DFT results

Task: estimate the r2SCAN+U result for monoclinic Cu2 Mn3 O8 (C2/m).
Answer: volume 10.1 Å³/atom
As measured, it has a volume of 10.04 Å³/atom (diffraction).

Task: estimate the RPBE result for the hexagonal Al3 C1 Hf5(10-10) surface (P63/mcm) (remark: on (10−10), with the saddle 0.24 eV below the gas).
Answer: barrier to splitting gaseous H2O in RPBE 0.00 eV

Q: What does r²SCAN give for the orthorhombic Rh1 Si1 Ta1(001) surface (Pnma)?
A: The work function is 4.35 eV.

Task: estimate the HSE result for monoclinic Na2ZrO3 (sodium metazirconate) (C2/c).
Answer: calculated band gap 6.25 eV

Task: estimate the r2SCAN+rVV10 result for Zn2SiSe4 (I-42m).
Answer: net magnetic moment 0.00 μB/atom

Q: What does r²SCAN give for hexagonal Ga1 Hf1 Ir1 (P-62m)?
A: The bulk modulus is 188 GPa.

Task: estimate the r²SCAN result for SiPN3 (Cc).
Answer: bulk modulus 148 GPa

Q: What does r²SCAN give for the orthorhombic Al2 Ge1 Mn3(131) surface (Cmmm)?
A: The adsorption energy of O by r2SCAN is -1.312 eV.

Q: What does the study of a defect in HSE06 (with r2SCAN's lattice and size correction) give for a Ge-on-Zn substitution in cubic ordered Mg0.125Zn0.875Se (F-43m)?
A: The defect's donor level by HSE06, below the conduction-band bottom is 1.15 eV and the defect's deepest level by HSE06, from the nearer band edge is 1.15 eV.

Task: estimate the r²SCAN result for BaGe7N10 (Pc).
Answer: net magnetic moment 0.00 μB/atom

Q: What does r²SCAN give for monoclinic ordered CdSiAs0.5P1.5 (C2)?
A: The bulk modulus is 79 GPa.

Task: estimate the r2SCAN+rVV10 result for monoclinic Fe1 Se3 Ta1 (P21/m).
Answer: volume 21.9 Å³/atom

Q: What does r²SCAN give for cubic Ag2 Cd1 Th1 (Fm-3m)?
A: The shear modulus is 21 GPa and the Young's modulus is 59 GPa.

Task: estimate the the study of adsorption in HSE06 (starting from r2SCAN's structures) result for the tetragonal As4 Mo5(001) surface (I4/m).
Answer: adsorption energy of H by HSE06 -0.93 eV

Q: What does r²SCAN give for LaAg2Si2 (I4/mmm)?
A: The net magnetic moment is 0.00 μB/atom.

Task: estimate the r2SCAN+rVV10 result for cubic Hg12 Li1 (Im-3).
Answer: net magnetic moment 0.00 μB/atom

Task: estimate the r2SCAN, against HSE06's band edges result for a B-on-N substitution in trigonal C1 Hf2 N4 (P-3m1).
Answer: peak of the defect's emission 1.13 eV and defect's classical barrier to capture 0.43 eV

Q: What does r2SCAN, for its lowest face give for cubic Lu1 Pa1 Tc2 (Fm-3m)?
A: The surface energy is 1.50 J/m² and the work function is 3.70 eV.

Q: What does r²SCAN give for Ba3In2P4 (C2/c)?
A: The electronic permittivity by r2SCAN is 8.46.

Task: estimate the r2SCAN+rVV10 result for interstitial Ni in Mg3CdSe4 (P-43m).
Answer: binding energy of one added Ni atom -2.09 eV, volume that one added Ni atom takes up 7.1 Å³ and change of the cell's net moment with one Ni atom added 0.00 μB

Q: What does Boltzmann equation in r2SCAN, with Al's mass set to 90 give for CrB-type HfAl (Cmcm) (temperature: 300, mass of: Al, mass: 90.0) (remark: without scattering by electrons; metallic, and in good metals electrons carry most of the heat; the lattice part leaves out scattering by electrons, so may be too high)?
A: The lattice thermal conductivity along b at 300 K by the Boltzmann equation in r2SCAN, with one element's mass changed is 5.77 W/(m K) and the lattice thermal conductivity along c at 300 K by the Boltzmann equation in r2SCAN, with one element's mass changed is 12.63 W/(m K).

Q: What does r2SCAN+rVV10 give for the (111) surface plane of orthorhombic K2TiO3 (potassium metatitanate) (Cmcm)?
A: The surface energy is 0.69 J/m2.

Task: estimate the r²SCAN result for Mg2InN (P63/mmc).
Answer: formation energy -0.56 eV/atom

Task: estimate the r2SCAN+rVV10 result for Sc3Ge7 (Cmmm).
Answer: shear modulus 49 GPa and Young's modulus 125 GPa

Task: estimate the a hydrogen-like model (on r2SCAN's band mass) result for the K interstitial in tetragonal In2 Sb4 Sn1 Zn1 (I-42m) (remark: a hydrogen-like estimate).
Answer: defect's donor level, below the conduction-band bottom 0.00 eV and defect's deepest level, from the nearer band edge 0.00 eV

Task: estimate the r2SCAN+rVV10 result for tetragonal Ga1 Li1 Se4 Zn2 (I-4).
Answer: volume 22.5 Å³/atom

Q: What does r²SCAN give for triclinic Ba1 Bi1 Hf7 O16 (P1)?
A: The calculated least direct gap is 1.64 eV.

Q: What does HSE give for monoclinic Cs1 Sb1 Se2 (P21/c)?
A: The calculated band gap is 1.92 eV.

Q: What does r²SCAN give for ScSbTe3 (R3m) (gap: HSE06, wavelength: 589, thickness: 500)?
A: The calculated Kane energy of the transition across the least direct gap is 1.74 eV.

Q: What does r²SCAN give for Zn2SiTe4 (I-4)?
A: The electronic permittivity by r2SCAN is 8.90.

Task: estimate the r²SCAN result for the Na interstitial in triclinic Cu1 Ge12 P3 Si16 (P1).
Answer: volume that one added Na atom takes up 16.9 Å³

Task: estimate the a hydrogen-like model (on r2SCAN's band mass) result for the Mg interstitial in rock-salt zinc(II) oxide (Fm-3m) (remark: a hydrogen-like estimate).
Answer: defect's donor level, below the conduction-band bottom 0.01 eV and defect's deepest level, from the nearer band edge 0.02 eV